DFT results

crystal & space group & functional & volume [Å³ per atom] & measured \\
\hline
FrK$_4$Br$_5$ & Immm & PBEsol & 38 & - \\
Nb$_3$VP$_4$ & P3m1 & HSE06 & 15 & - \\
gallium(II) sulfide & R$\bar{3}$m & rev-vdW-DF2 & 22 & GaS (P63/mmc): volume 21.57 Å³/atom (diffraction) \\
HfNbWC$_2$ & R3m & HSEsol & 13 & - \\